Calculated properties

Ge6SiC (space group P3m1), -0.75% biaxial strain in the (0001) plane by HISS -> average volume per atom 19.1 A^3/atom
orthorhombic Ag₂HgSnS₂Se₂ (space group Fmm2), biaxial ε∥ = -2.4%, (001) plane by BEEF-vdW -> average volume per atom 27.7 A^3/atom
trigonal MgTlO₆Br (space group P312) by DFT-PBEsol -> average volume per atom 11.6 A^3/atom
CdPdAu6 (space group I4/mmm) by hybrid DFT (HSE06) -> average volume per atom 17.5 A^3/atom
rhombohedral Cd₄Zn₃S₅Te₂ (space group R3m), at 4.5 GPa by PET-MAD-S 1.6 (machine-learned potential) -> average volume per atom 23.5 A^3/atom
tetragonal Bi₂O₂Se (space group I4/mmm) by N12 -> average volume per atom 18.3 A^3/atom; vs experiment: volume 18.49 Å³/atom (diffraction)
CoPt3 (space group Pm-3m) by r²SCAN+rVV10 -> average volume per atom 14.3 A^3/atom; vs experiment: volume 14.06 Å³/atom (diffraction)
monoclinic Ba₂CaTaS₆ (space group C2/m) by r²SCAN+D3(BJ)-ATM -> average volume per atom 25.5 A^3/atom
Tl3ClBr2 (space group P-3m1) by DFT-PBEsol -> average volume per atom 34.0 A^3/atom
orthorhombic MgZn₃F₈ (space group Immm) by DFT (r2SCAN) -> average volume per atom 11.4 A^3/atom
ε-CoSi by HISS -> average volume per atom 10.1 A^3/atom
rhombohedral Sr₂CoCu (space group R3m) by DFT (r2SCAN) (remark: doubtful: the cell isn't fully relaxed) -> average volume per atom 30.7 A^3/atom
monoclinic Sb₄S₂TeSe₃ (space group Pm) by PET-MAD-S 1.6+D3(BJ) (machine-learned potential) -> average volume per atom 27.3 A^3/atom
α-PbO by r²SCAN+rVV10 -> average volume per atom 19.8 A^3/atom; vs experiment: volume 19.84 Å³/atom (diffraction)
rhombohedral RuPt₂Al₄ (space group R3̄m), [0001] axis strained uniaxially by +1% by hybrid DFT (HSE06) -> average volume per atom 15.1 A^3/atom
HfMoSe2Te2 (space group P-3m1) by r²SCAN+rVV10 -> average volume per atom 25.3 A^3/atom
HPbSeCl (space group C2/m) by DFT (LDA) -> average volume per atom 22.5 A^3/atom
monoclinic In₄BAs₂PSb₂ (space group Cm), biaxial ε∥ = -0.8%, (001) plane by DFT-PBEsol -> average volume per atom 26.1 A^3/atom
tetragonal FeCuS (space group P4/nmm) by MS-PBEl -> average volume per atom 13.5 A^3/atom
Sr2Pb4Te5S (space group C2/m) by DFT (r2SCAN) -> average volume per atom 34.4 A^3/atom
orthorhombic Ca₂AgMg (space group Amm2) by MS-PBEl -> average volume per atom 31.0 A^3/atom
CdZnPb2Bi4 (space group I-4) by DFT-PBEsol -> average volume per atom 37.1 A^3/atom
tetragonal HfSe (space group I4₁md) by DFT (LDA) -> average volume per atom 18.6 A^3/atom
orthorhombic YSn (space group Cmcm) by DFT-PBEsol -> average volume per atom 26.6 A^3/atom
D019 WCo₃, [0001] axis strained uniaxially by -3% by r²SCAN+rVV10 -> average volume per atom 11.0 A^3/atom; vs experiment: unstrained WCo3 (P63/mmc): volume 11.69 Å³/atom (diffraction)
rhombohedral GeSi₃ (space group R3̄), [0001] axis strained uniaxially by +0.5% by GFN1-xTB (tight binding) -> average volume per atom 20.8 A^3/atom
monoclinic Zn₃HgSe₂STe (space group Pm) by PET-OMat-S (machine-learned potential) -> average volume per atom 25.9 A^3/atom
monoclinic Y₂C₃N₆ (space group C2/m) by DFT (r2SCAN) -> average volume per atom 12.7 A^3/atom
KInCl3 (space group R3) by DFT (r2SCAN) -> average volume per atom 31.7 A^3/atom
cubic spinel CdIn₂O₄, biaxial ε∥ = +1%, (110) plane by DFT (r2SCAN) -> average volume per atom 14.1 A^3/atom; vs experiment: unstrained CdIn2O4 (Fd-3m): volume 13.75 Å³/atom (diffraction)
orthorhombic Zr₂NbTaN₄ (space group Pmm2) by DFT (r2SCAN) -> average volume per atom 11.3 A^3/atom
triclinic Ga₃Al₂Bi₄Sb (space group P1) by PET-OMat-S (machine-learned potential) -> average volume per atom 33.0 A^3/atom